Simulation summary

Task: estimate the DFT (PBEsol) result for K$_{2}$AgSb (#63) (-0.75% [100] uniaxial strain).
Answer: lowest Γ-point phonon frequency excluding acoustic modes (imaginary reported as negative) 57.51 cm⁻¹, mean electronic dielectric constant ε$_{∞}$ 7.569 and long-wavelength index of refraction (isotropic average) 2.751

Task: estimate the DFT (PBEsol) result for ordered Cs$_{0.5}$Rb$_{0.5}$CaAs$_{0.5}$Sb$_{0.5}$ (#99).
Answer: max. Γ phonon freq. (computed cell) 233.1 cm⁻¹ and formation energy referenced to the P4mm phases of Cs$_{2}$Ca$_{2}$AsSb and Rb$_{2}$Ca$_{2}$AsSb 2.287 meV atom⁻¹

Q: What does DFT (LDA) give for Co2FeSi (Fm-3m) (+2.25% biaxial strain in the (001) plane)?
A: The lowest Γ-point phonon frequency excluding acoustic modes (imaginary reported as negative) is 139.0 cm⁻¹.

Task: estimate the SevenNet-0 (machine-learned potential) result for TiGe2 (I4/mmm).
Answer: lowest Γ-point phonon frequency excluding acoustic modes (imaginary reported as negative) 80.99 cm⁻¹

Task: estimate the r2SCAN+SOC result for Na2ZnGeCl6 (R3).
Answer: cell volume per atom 25.9 Å3/atom

Task: estimate the DFT (PBEsol) result for Al$_{5}$P$_{3}$BiSb (#160) (+1.8% shear, axes [1-100] and [0001]).
Answer: electronic DOS in a window of about ±0.2 eV centered on the Fermi energy 0.093 states/eV per atom, elastic strain energy 0.657 meV atom⁻¹ and shear stress σ$_{s}$ 0.483 GPa

Q: What does DFT (r2SCAN) give for AuCu4Pd (F-43m)?
A: The formation energy from the elements is -0.03 eV/atom.

Task: estimate the r2SCAN+rVV10+SOC result for ordered Ti$_{0.5}$Hf$_{0.5}$O$_{2}$ (#88).
Answer: cell volume per atom 10.5 Å3/atom

Q: What does DFT (PBEsol) give for InBiO$_{4}$ (#13)?
A: The formation energy from the elements is -1.18 eV/atom.

Task: estimate the EAM (force field) result for Au2Cu3 (R-3m).
Answer: C44 26.20 GPa, ν$_{VRH}$ 0.374, v$_{L}$ (polycrystal) 3.701 km/s, transverse acoustic velocity v$_{T}$ in polycrystalline form 1.659 km/s and Debye temperature from elastic wave velocities 226.8 K

Experimentally, unstrained BaSi2 (P-3m1) has a volume of 25.20 Å³/atom (diffraction).
Task: estimate the DFT (PBEsol) result for barium silicide (#212) (biaxially strained by +1.2% in the (001) plane).
Answer: cell volume per atom 25.0 Å3/atom

Task: estimate the hybrid DFT (HSE06) result for Cd$_{3}$SnS$_{2}$Se$_{2}$ (#65).
Answer: cell volume per atom 22.7 Å3/atom

As measured, Cs2TeCl6 (Fm-3m) has a volume of 31.65 Å³/atom (diffraction).
Task: estimate the SCAN result for vacancy-ordered double perovskite Cs2TeCl6 (Fm-3m).
Answer: cell volume per atom 32.1 Å3/atom

Task: estimate the WC result for CuTl$_{2}$PS$_{2}$ (#119) (remark: without LO-TO splitting).
Answer: highest Γ-point phonon frequency 286 cm⁻¹

Task: estimate the MACE-MPA-0 (machine-learned potential) result for AlBiSe$_{2}$ (#15).
Answer: cell volume per atom 25.7 Å3/atom

Q: What does DFT (PBEsol) give for LaRu$_{2}$GeSi (#107)?
A: The cell volume per atom is 17.8 Å3/atom.